Calculated properties

1. TiSi2O6 (P4_32_12, #96): r2SCANh calculated least direct gap 5.87 eV, density 2.51 g/cm³
2. ZnGdPO (R-3m, #166): r2SCAN+rVV10 calculated least direct gap 1.41 eV
3. cesium dichlorobromide (R-3m, #166): hybrid DFT (HSE06) calculated least direct gap 3.88 eV
4. Li4SrAs2 (R-3m): hybrid DFT (HSE06) calculated least direct gap 2.12 eV
5. ZnFeCsP2 (P2_1/c, #14): r2SCAN+rVV10 calculated least direct gap 0.78 eV
6. InMg2AgTe4 (P-42m, #111): HSEsol calculated least direct gap 1.54 eV, density 4.93 g/cm³, energy above competing phases 13 meV/atom
7. Sc2ZnS4 thiospinel: B3LYP calculated least direct gap 2.01 eV, density 3.13 g/cm³ [experimental value: optical gap = 2.1 eV (at 300 K, by optical measurement)]
8. Fe2CaSiO6 (C2, #5): r2SCAN+U calculated least direct gap 2.57 eV
9. zinc tetraphosphide (P4_12_12, #92): hybrid DFT (HSE06) calculated least direct gap 1.59 eV
10. barium zinc fluoride (Cmc2_1, #36): PBE0 calculated least direct gap 7.91 eV, density 5.08 g/cm³, energy above competing phases 1 meV/atom
11. caesium sulfide (Pbca, #61): hybrid DFT (HSE06) calculated least direct gap 2.98 eV
12. AlLuF6 (Fm-3m, #225): PBE0 calculated least direct gap 10.25 eV, density 4.28 g/cm³, energy above competing phases -13 meV/atom
13. PdMgCsF5 (Imma, #74): r2SCAN+rVV10 calculated least direct gap 1.17 eV
14. Tl2AgAuCl4 (P42/mcm): hybrid DFT (HSE06) calculated least direct gap 2.68 eV
15. KAlO2 (Cmce): DFT (r2SCAN) calculated least direct gap 4.51 eV
16. Ag3Er3Sb4 (I-43d, #220): hybrid DFT (HSE06) (remark: 4f levels left out) calculated least direct gap 1.13 eV
17. bismuth metasilicate (Aem2, #39): hybrid DFT (HSE06) calculated least direct gap 3.70 eV
18. PaTaO5 (C2/c): hybrid DFT (HSE06) calculated least direct gap 4.42 eV
19. WCs2Se4 (Pnma, #62): hybrid DFT (HSE06) calculated least direct gap 2.26 eV, calculated band gap with spin-orbit coupling 2.23 eV
20. Zn3YN3 (P6_3/mmc, #194): hybrid DFT (HSE06) calculated least direct gap 1.77 eV, density 6.29 g/cm³, energy above competing phases 19 meV/atom
21. LuCuSe2 (P21/c): r2SCAN+rVV10 calculated least direct gap 1.28 eV
22. Ta2BiLuO8 (I-4, #82): hybrid DFT (HSE06) calculated least direct gap 4.86 eV
23. CuCs2O2 (Ibam, #72): r2SCAN+rVV10 calculated least direct gap 0.85 eV
24. AlGaSb2 (P-4m2, #115): HSEsol calculated least direct gap 1.24 eV, density 4.97 g/cm³, energy above competing phases 4 meV/atom